Simulation summary

alpha-titanium nitride bromide, 2D form, 1 monolayer
functional: GLLB-SC
calculated direct band gap: 1.651 eV

HfSeS in P3m1, sheet, 3 layers
functional: LAK
calculated direct band gap: 2.035 eV

trigonal InGaSeTe in P3m1, 2D form, N = 2 layers
functional: DFT-HSE06
calculated direct band gap: 1.881 eV

columbite titanium dioxide, (100) surface, 9.1 Å thin film
functional: DFT-HSE06
calculated direct band gap: 3.954 eV
measured: bulk TiO2 (anatase, I41/amd): smallest direct gap = 3.98 eV (experiment quoted from earlier work)